DFT results

- LiO2 (No. 61): DFT (PBEsol) length of lattice vector a 5.115 Å, unit-cell parameter b 5.988 Å, lattice parameter c 7.364 Å, calculated density 2.293 g/cm^3, average nearest-neighbor distance 1.553 Å, shortest interatomic distance 1.337 Å
- Ba2Ag4BiAs3 (No. 115), neutral Bi_As (5-fold site), relative to the pure elements, supercell of 30 atoms: BEEF-vdW (remark: doubtful: it includes the strain energy of another functional's geometry) E_f 0.82 eV
- Hf3Se2, neutral Hf vacancy (8-fold site) in a sheet, 20-atom cell, Hf-rich: WC (remark: doubtful: it includes the strain energy of another functional's geometry) E_f 1.98 eV
- (010) ZrTiTe3 surface (No. 11), film thickness 5.7 Å: vdW-DF3-opt2 WF 4.81 eV
- YTaN2 (R-3m), (10-10) surface, 4.6 Å film: N12 WF 3.28 eV
- InAl4P5 (I-4), (100) surface, 4.4 Å film: hybrid DFT (HSE06) γ_surf 1.22 J/m²
- (0001) Fe4Co3 surface (No. 166), film thickness 11.3 Å: r2SCAN+rVV10 magnetic moment 2.43 μB per atom
- NaLi2LaP2 (P-3m1), (10-10) surface, 11.1 Å film: DFT (PBEsol) γ_surf 1.25 J/m²
- Mg2Nb2O7 (No. 12): DFT (PBEsol) (remark: without LO-TO splitting) highest optical phonon frequency at Γ 909 cm⁻¹
- Sc6AlSn (No. 123), neutral Al_Sn, relative to the pure elements, supercell of 32 atoms: r2SCAN+SOC (remark: doubtful: it includes the strain energy of another functional's geometry) E_f 0.72 eV
- Co2Al2Ge (No. 164), neutral V_Ge, 30-atom supercell: DFT (r2SCAN) electronic DOS in a window of about ±0.4 eV centered on the Fermi energy 0.587 states/eV per atom, spin polarization P close to the Fermi level -25.65 %, total magnetic moment per cell 5.249 μ_B, largest local magnetic moment (spin contribution) 0.892 μ_B
- La5PdCu2 (Fmmm), neutral Pd vacancy, 32-atom cell: hybrid DFT (HSE06) electronic DOS in a window of about ±0.4 eV centered on the Fermi energy 0.986 states/eV per atom
- MgCd3O4 (No. 65): SevenNet-0 (machine-learned potential) volume per atom 12.8 Å³ per atom
- YPo (No. 225): BEEF-vdW electronic DOS in a window of about ±0.4 eV centered on the Fermi energy 0.728 states/eV per atom
- Li2NiO2, slab model of the (0001) surface, roughly 10 angstroms thick: OFR2 ionization potential 2.54 eV
- Sc3RuAg2 (No. 123): r2SCAN+rVV10 electronic DOS in a window of about ±0.4 eV centered on the Fermi energy 0.635 states/eV per atom
- MgCd2Hg4Te7 (No. 1): hybrid DFT (HSE06) computed widest band gap in the vicinity of the Fermi level 0.731 eV, computed energy separation between the highest filled and lowest empty states 0.731 eV
- W4AlSe8 (F-43m), (001) surface, 10.1 Å film: HSE03 computed bandgap energy 0.00 eV
- Zr3TaN4 (No. 166), neutral V_Zr (site 1 of 2), 32-atom supercell: DFT (r2SCAN) electronic DOS in a window of about ±0.4 eV centered on the Fermi energy 0.269 states/eV per atom
- La3Te2S (No. 164), Br_Te, 1 of 8 replaced: DFT (LDA) (remark: doubtful: it includes the strain energy of another functional's geometry) substitution energy E_sub -0.11 eV
- MnC4N6 (No. 136): r2SCAN+rVV10 (remark: not the ground state) largest local magnetic moment (spin contribution) 4.335 μ_B [experimental value: MnC4N6 (Pnnm): ordered moment 4.61 μB (for Mn, neutron powder diffraction)]
- W3Mo2S10 (Cm), sheet, 1 layer: DFT (LDA) electron affinity 4.21 eV
- (100) KAgSe surface (No. 129), film thickness 13.3 Å: DFT (PBEsol) ionization potential 3.53 eV
- La6PtSe3S2 (No. 2), neutral C_i, relative to the pure elements, supercell of 36 atoms: r2SCAN+SOC (remark: doubtful: it includes the strain energy of another functional's geometry) E_f 1.83 eV
- (100) LaFeSi2 surface (No. 63), film thickness 8.2 Å: hybrid DFT (HSE06) electronic DOS in a window of about ±0.2 eV centered on the Fermi energy 0.300 states/eV per atom, spin polarization P close to the Fermi level 28.86 %, largest local magnetic moment (spin contribution) 2.968 μ_B
- Ru2CoAl3 (No. 129): DFT (r2SCAN) length of lattice vector a 4.145 Å, lattice parameter c 8.839 Å
- Bi2SSeCl2 (No. 156): r2SCAN+D4 computed widest band gap in the vicinity of the Fermi level 1.710 eV, computed energy separation between the highest filled and lowest empty states 1.710 eV
- InSbF6 (No. 12), Ti_In, 1 of 4 replaced: DFT (PBEsol) (remark: doubtful: it relaxed to a cell whose proportions differ from the given one's by over 8%) total magnetic moment per cell 1 μ_B, largest local magnetic moment (spin contribution) 0.539 μ_B
- Mn3Ni (No. 69), Co_Ni, 1 of 8 replaced: HSE12s electronic DOS in a window of about ±0.4 eV centered on the Fermi energy 0.222 states/eV per atom, spin polarization P close to the Fermi level -15.46 %, total magnetic moment per cell 73.72 μ_B, largest local magnetic moment (spin contribution) 3.877 μ_B
- Cu4In4Se5S3 (Imm2): r2SCAN+D3(BJ) (remark: doubtful: it includes the strain energy of another functional's geometry) formation energy referenced to the P-4m2 phases of CuInS2 and CuInSe2 5.377 meV atom⁻¹
- Ca6S5 (No. 12), Sb_S (site 3 of 3), 1 of 15 replaced: r2SCAN+D3(BJ) substitution energy E_sub 3.17 eV
- TiTa4NbC6 (No. 156), neutral Ta_Nb, relative to the pure elements, supercell of 48 atoms: PET-MAD-S 1.6 (machine-learned potential) E_f -0.13 eV